First-principles data

Task: estimate the vdW-DF-cx result for tetragonal BaPbSn2O6 (P4/mmm) (+1.6% [110] uniaxial strain).
Answer: computed lowest direct band-gap energy E_dir 1.676 eV

Q: What does rev-vdW-DF2 give for BiBr3 (P6322) (-4.5% biaxial strain in the (0001) plane, other dimensions held)?
A: The computed VBM–CBM gap is 2.08 eV.

Task: estimate the SevenNet-0 (machine-learned potential) result for orthorhombic KLaZr2O6 (Amm2).
Answer: lowest zone-centre optic mode frequency (negative when imaginary) -28.32 cm-1

Task: estimate the PBE+D3(BJ) result for monoclinic Al2PCl2Br (P2/m) ([001], [010] shear strain component = +3%).
Answer: strain energy 0.649 meV/atom

Task: estimate the GGA-PBEsol result for rhombohedral Ge3Si11 (R3m) (+0.5% [0001] uniaxial strain).
Answer: volume per atom 20.6 A^3/atom

Task: estimate the GGA-PBE result for monoclinic ScGa3Al2N6 (Cm).
Answer: mass per unit volume 4.584 g cm⁻³, average distance from each atom to its closest neighbor 1.939 angstrom, cell parameter a 11.80 angstrom, b-axis lattice constant 3.235 angstrom, cell length c 7.681 angstrom and β angle of the conventional unit cell 104.3 degrees

Q: What does GGA-PBE give for RbAlH4 (I-4m2)?
A: The ΔHf is -0.16 eV atom⁻¹.

Task: estimate the GGA-PBE result for monoclinic ordered In0.5Ga1.5O3 (Cm) (-3% [100] uniaxial strain).
Answer: maximum distance from O to its first-shell neighbors 2.225 angstrom and average Poisson strain 0.885 %

Task: estimate the PBE+D3(BJ) result for Sn3ZnO4 (Pmm2).
Answer: volume per atom 17.4 A^3/atom

Q: What does HSE06@PBE give for BaCaHf2O6 (P4/mmm)?
A: The computed lowest direct band-gap energy E_dir is 5.509 eV.

Q: What does GGA-PBEsol give for YScAlN3 (P2/c) (at 10 GPa)?
A: The maximum distance from Al to its first-shell neighbors is 2.224 angstrom and the volumetric strain is -4.490 %.

Q: What does GGA-PBE give for BaSrV2S6 (P-6m2)?
A: The ΔHf is -1.31 eV atom⁻¹.

Task: estimate the GGA-PBEsol result for cubic LaAlO3 (Pm-3m) (+1.2% biaxial strain in the (111) plane).
Answer: cell parameter a 3.794 angstrom, mass per unit volume 6.503 g cm⁻³, average distance from each atom to its closest neighbor 2.051 angstrom, shortest O–neighbor distance in the first coordination shell 1.897 angstrom, maximum distance from O to its first-shell neighbors 1.897 angstrom and strain component in the direction normal to (111) -0.566 %
In experiments on unstrained LaAlO3 (cubic, Pm-3m), a = 3.792 Å (cubic cell). In experiments on unstrained LaAlO3 (perovskite, R-3c), the density is 6.532 g/cm³ (from unit-cell volume).

Q: What does PBE+SOC give for δ-niobium mononitride?
A: The volume per atom is 11.0 A^3/atom.
Experimentally, it has a volume of 10.50 Å³/atom (diffraction).

Task: estimate the rev-vdW-DF2 result for orthorhombic ordered TiCl1.5I1.5 (Amm2).
Answer: cell parameter a 5.945 angstrom, b-axis lattice constant 11.66 angstrom, cell length c 6.931 angstrom, mass per unit volume 4.028 g cm⁻³ and average distance from each atom to its closest neighbor 2.551 angstrom

Task: estimate the GGA-PBE result for Cd2SeTe (P-4m2).
Answer: relative energy E_rel (reference: R3m structure) -3.56 meV/atom

Task: estimate the GGA-PBE result for BaSrTi2O6 (P4/mmm) (-0.5% uniaxial strain along [001]).
Answer: volume per atom 12.6 A^3/atom

Q: What does PET-OMat-S (machine-learned potential) give for hexagonal Ta2VN3 (P-6) (-2.25% equibiaxial strain in (0001))?
A: The strain energy is 20.89 meV/atom and the direction-averaged in-plane stress σip (positive for tension) is -14.26 GPa.

Q: What does PBE+D3(BJ) give for Ge5SiN8 (R-3m) (+2% biaxial strain in the (0001) plane) (remark: doubtful: it includes the strain energy of another functional's geometry)?
A: The strain energy is 7.452 meV/atom.

Task: estimate the PBE+D3(BJ) result for orthorhombic NbW2MoSe8 (Imm2) (under 4.5 GPa pressure).
Answer: maximum distance from Nb to its first-shell neighbors 2.547 angstrom and volumetric strain -6.562 %

Task: estimate the GGA-PBE result for cubic V6Ni16As7 (Fm-3m).
Answer: largest atomic spin magnetic moment 1.290 μB

Q: What does GGA-PBEsol give for cubic BaSrHf2O6 (Fm-3m)?
A: The bulk elastic modulus is 175 GPa.

Task: estimate the GGA-PBEsol result for trigonal InGaPAs (P3m1) (uniaxial ε_[0001] = -3%, ε⊥ = 0).
Answer: average distance from each atom to its closest neighbor 2.424 angstrom, shortest In–neighbor distance in the first coordination shell 2.494 angstrom and maximum distance from In to its first-shell neighbors 2.587 angstrom

Task: estimate the WC result for In3GaNAs3 (Pmm2).
Answer: ΔHf -0.08 eV atom⁻¹

Q: What does GGA-PBE give for Na4Au2SbAs (Amm2) (-1.5% biaxial strain in the (100) plane)?
A: The volume per atom is 24.5 A^3/atom.

Task: estimate the GGA-PBEsol result for hexagonal YFe3GaBi (P-6m2) (-1.5% [1-100] uniaxial strain).
Answer: cell parameter a 5.340 angstrom, cell length c 4.074 angstrom, mass per unit volume 8.747 g cm⁻³, average distance from each atom to its closest neighbor 2.576 angstrom, shortest Y–neighbor distance in the first coordination shell 3.060 angstrom and maximum distance from Y to its first-shell neighbors 3.394 angstrom

Task: estimate the LDA result for tetragonal MnFeCo6 (P4/mmm) (-2.4% [110] uniaxial strain).
Answer: average Poisson strain 0.568 %

Task: estimate the PET-OMAD-S (machine-learned potential) result for SrLuCuS3 (Cmcm) (+1.5% biaxial strain in the (001) plane).
Answer: strain energy 3.744 meV/atom and direction-averaged in-plane stress σip (positive for tension) 1.925 GPa

Task: estimate the GGA-PBEsol result for a 2D sheet of ordered W0.5Mo0.5O3 (remark: doubtful).
Answer: conduction band minimum below the vacuum level 7.69 eV

Q: What does HSE give for a 2D sheet of MoSe2 (molybdenum diselenide) (at the lattice parameters of MoS2)?
A: The computed lowest direct band-gap energy E_dir is 2.627 eV.

Q: What does r2SCAN+rVV10 give for SrSn3O4 (Cm)?
A: The CBM effective mass is 1.25 m0.

Task: estimate the GGA-PBEsol result for trigonal Ga2AlN3 (P3m1) (-1% equibiaxial strain in (0001)).
Answer: volume per atom 10.9 A^3/atom